Calculated properties

[PBEsol] SnZnCu2S3Se (Cc), +2% biaxial strain in the (001) plane: electronic DOS in a window of about ±0.4 eV centered on the Fermi energy = 0.316 states/eV per atom, strain energy = 5.049 meV/atom, avg. in-plane stress (+ = tension) = 2.097 GPa
[PBEsol] In4SeS (Amm2), +1.5% biaxial strain in the (001) plane: calculated energy gap = 0.00 eV
[r2SCAN] ScBr3 (P63/m): V/N = 34.9 Å3/atom
[r2SCAN+SOC] InLa2O2 (I4/mmm), +1.6% biaxial strain in the (001) plane (remark: doubtful: the average over energy may be far from the value at the Fermi level itself, and can even change the other way): electronic DOS in a window of about ±0.2 eV centered on the Fermi energy = 0.963 states/eV per atom
[LDA] Al6RhRuW4 (P-3m1): electronic DOS in a window of about ±0.4 eV centered on the Fermi energy = 0.470 states/eV per atom
[G0W0+BSE] ZrTiO4 (P-421m), +2% uniaxial strain along [001]: binding energy of the lowest Q = 0 exciton = 0.588 eV, index of refraction at 589 nm (excitons included) = 2.464; vs observed: ZrTiO4 (Pbcn): refractive index = 2.2 (film, at 500 nm)
[PET-MAD-S 1.6 (machine-learned potential)] Cu7PtAu (Imm2), +1.6% biaxial strain in the (100) plane: strain energy = 4.706 meV/atom, avg. in-plane stress (+ = tension) = 3.722 GPa
[r2SCAN] ZrTe (F-43m): V/N = 34.2 Å3/atom; vs observed: ZrTe (P-6m2): volume = 23.68 Å³/atom (diffraction)
[rVV10] C4H8N10O8 (P-1), at 3 GPa (remark: doubtful): electron band mass = 4.08 m_0
[rMS-RPBEl] Ni5Pt3 (R3m), no spin: calculated energy gap = 0.00 eV
[HSE06] PtCoO3 (Cmmm): max. atomic spin moment m_s = 2.740 μB
[HSE06] In2PbTe4 (I422), on the lattice of BaIn2Te4: calculated minimum direct band gap = 1.416 eV, hole effective mass (harmonic mean over directions) = 0.363 m_0
[r2SCAN+D3(BJ)-ATM] HfZrB4 (P6/mmm), -1% biaxial strain in the (10-10) plane: V/N = 9.8 Å3/atom
[SCAN] PdNiSrSi (R3m): electronic DOS in a window of about ±0.2 eV centered on the Fermi energy = 0.519 states/eV per atom, Fermi-surface average of v_F = 6.162 10⁵ m/s
[v2-sregTM] Ti4Sr4O11 (Amm2): magnetic moment = 0.07 Bohr magnetons per atom
[PBEsol] Cs2VF2I4 (I4/mmm) (remark: doubtful): hole effective mass (harmonic mean over directions) = 4.517 m_0